DFT results

Calculations on Cd$_{3}$Pt$_{4}$Ag (space group No. 139) with PET-OMAD-S (machine-learned potential) yield an elastic tensor component C$_{44}$ of 71.31 GPa, a VRH Poisson's ratio of 0.362, a polycrystalline longitudinal sound velocity of 3.857 km s⁻¹, an aggregate shear-wave velocity V$_{S}$ of 1.795 km s⁻¹ and a θ$_{D}$^el of 236.9 K.

Calculations on zinc metavanadate (space group No. 5) ((100) biaxial strain, ε$_{∥}$ = +1.5%, ε$_{⊥}$ = 0) with PBEsol yield a static relative permittivity of 13.3. In the lab, unstrained ZnV2O6 (C2/m) shows a static permittivity of 14.6 (polycrystal, microwave dielectric measurement).

With revTPSS, we obtain for Li2TaNbO6 (space group Amm2) a computed band gap of 3.28 eV.

Calculations on Be$_{2}$Mg$_{2}$SeTe$_{3}$ (space group No. 115) with vdW-DF3-opt1 yield a frequency of the lowest Γ-point optical mode (negative values denote imaginary frequencies) of 34.70 cm^-1.

Calculations on Ba$_{2}$TiPdO$_{6}$ (space group No. 225) with PBEsol (remark: doubtful) yield an electron band mass of 0.36 m0.

Calculations on SrSnV2O8 (space group P-3m1) (-1.5% biaxial strain in the (11-20) plane) with HSE06 yield a computed band gap of 4.85 eV.

With r2SCAN, we obtain for MgO (space group P3m1) a mean atomic volume of 11.8 Å³/atom. Experiment gives MgO (Fm-3m) a volume of 9.33 Å³/atom (298 K, diffraction).

With M06-2X, we obtain for wurtzite indium monoantimonide a computed lowest direct bandgap of 2.812 eV. In experiments on InSb (F-43m), the band gap is 0.16 eV.

With optB88-vdW, we obtain for SrMnGe (space group No. 129) a near-Fermi-level density of states (DOS, window half-width ≈ 0.4 eV) of 0.734 states/eV per atom, a spin polarisation near the Fermi level of -25.09 % and a maximum spin magnetic moment on a single atom of 2.213 μ_B. Measurements on it find an ordered moment of 3.29 μB (for Mn, at a low temperature, by neutron diffraction).

With HSE06, we obtain for wurtzite CdS (space group P63mc) (+2% uniaxial strain along [0001]) a computed lowest direct bandgap of 1.920 eV. As measured, unstrained CdS (hexagonal, P63mc) has a band gap of 2.42 eV.

With PBEsol, we obtain for CsBaSbBr$_{6}$ (space group No. 149) an elastic tensor component C$_{33}$ of 6.85 GPa, an elastic tensor component C$_{44}$ of 4.34 GPa, a VRH Poisson's ratio of 0.359, a polycrystalline longitudinal sound velocity of 1.864 km s⁻¹, an aggregate shear-wave velocity V$_{S}$ of 0.875 km s⁻¹ and a θ$_{D}$^el of 82.51 K.

Calculations on CuPt-ordered Ga$_{0.5}$Al$_{0.5}$As (space group No. 160) ((0001) biaxial strain, ε$_{∥}$ = +1.5%, ε$_{⊥}$ = 0) with HSE12s yield a computed lowest direct bandgap of 1.525 eV.

Calculations on TaIr$_{2}$Cu (space group No. 71) with r2SCAN yield a unit-cell edge length a of 4.009 Å, a lattice parameter b of 4.013 Å, a length of lattice vector c of 7.185 Å, a ρ of 18.07 g/cm³, a nearest-neighbor distance averaged over all atoms of 2.691 Å and an average nearest-neighbor distance around Cu (CN = 12) of 2.740 Å.

Calculations on silicon monotelluride (space group No. 36) ((010) biaxial strain, ε$_{∥}$ = -3%, ε$_{⊥}$ = 0) with MN12-SX yield a computed lowest direct bandgap of 1.182 eV.

Calculations on Mg$_{2}$Zn$_{2}$SeTe$_{3}$ (space group No. 115) (cell parameters taken from Cd$_{2}$Zn$_{2}$SeTe$_{3}$) with HSE06 yield a computed lowest direct bandgap of 2.436 eV.

Calculations on SrZrAs2O8 (space group C2/m) (at 12 GPa) with HSE06+BSE yield a binding energy of the lowest zero-momentum exciton of 0.797 eV, a lowest bright exciton energy of 4.934 eV and a refractive index at λ = 589 nm from the Bethe–Salpeter equation of 1.964.

Calculations on magnesium carbodiimide (space group No. 166) ((0001) plane strained biaxially by +1%) with PBEsol yield a frequency of the lowest Γ-point optical mode (negative values denote imaginary frequencies) of 252.2 cm^-1, an average ε$_{∞}$ of 3.371, a n$_{∞}$ (orientational average) of 1.836 and an optical anisotropy Δn (n$_{e}$ − n$_{o}$) of 0.547.

Calculations on chalcopyrite magnesium silicon arsenide with r2SCAN yield a Hill shear modulus of 32.60 GPa, a Young's modulus (Voigt–Reuss–Hill average) of 84.03 GPa, an elastic tensor component C$_{11}$ of 106.7 GPa, an elastic tensor component C$_{12}$ of 46.20 GPa, an elastic tensor component C$_{13}$ of 54.62 GPa and an elastic tensor component C$_{33}$ of 77.60 GPa.

Calculations on GeSi2 (space group P3m1) (+2.4% uniaxial strain along [0001], other dimensions held) with r2SCAN yield a nearest-neighbor distance averaged over all atoms of 2.395 Å, a smallest first-neighbour distance of silicon of 2.386 Å and a longest Si–neighbour distance in the first coordination sphere of 2.447 Å.

With PBEsol0, we obtain for CoGa$_{2}$Se$_{4}$ (space group No. 121) a magnetization M of 0.00 μB/atom.

Calculations on K$_{2}$PBr$_{5}$ (space group No. 107) with LDA yield a mean atomic volume of 30.1 Å³/atom.

Calculations on Cu2InBTeSe3 (space group P1) with PET-MAD-S 1.6 (machine-learned potential) yield a Hill shear modulus of 29.80 GPa, a Young's modulus (Voigt–Reuss–Hill average) of 77.61 GPa, an ω$_{max}$(Γ) of the simulation cell of 519.8 cm^-1, a mixing energy relative to Cu$_{2}$InBSe$_{4}$ and Cu$_{2}$InBTe$_{4}$ in the I$\bar{4}$ structure of 12.54 meV/atom, a VRH Poisson's ratio of 0.302 and a polycrystalline longitudinal sound velocity of 4.232 km s⁻¹.

With r2SCAN, we obtain for Sr$_{2}$ZrSnO$_{6}$ (space group No. 12) an E$_{form}$ of -3.05 eV per atom.

With PBEsol, we obtain for manganese(II) carbodiimide (space group No. 187) (remark: doubtful: the gap is so narrow that the bands may be inverted) a directionally averaged hole effective mass (harmonic mean) of 0.836 m0.

With r2SCAN, we obtain for K$_{4}$AuI$_{2}$Cl (space group No. 10) a frequency of the lowest Γ-point optical mode (negative values denote imaginary frequencies) of 29.94 cm^-1, an average ε$_{∞}$ of 2.880 and a n$_{∞}$ (orientational average) of 1.697.

Calculations on In2Al3P5 (space group Imm2) (on the lattice of In2Al3As5) with HSE06 yield a computed lowest direct bandgap of 2.074 eV.

With PBEsol, we obtain for IrPt$_{3}$ (space group No. 47) a bulk resistivity at room temperature of 13.2 μΩ·cm.

With HSE06, we obtain for copper(I) chromite (space group No. 63) a magnetization M of 0.00 μB/atom.

With SevenNet-0 (machine-learned potential), we obtain for AgCuAl$_{2}$ (space group No. 8) a frequency of the lowest Γ-point optical mode (negative values denote imaginary frequencies) of 89.71 cm^-1.

With PBEsol, we obtain for SrAlGaB$_{2}$O$_{7}$ (space group No. 146) ((0001) plane strained biaxially by -1.5%) a computed band gap of 4.36 eV.

Calculations on ScAgCuSn (space group No. 216) with HSE06 yield a bulk modulus of 95 GPa.

With PBEsol, we obtain for FrYS$_{2}$ (space group No. 194) a mean atomic volume of 28.6 Å³/atom.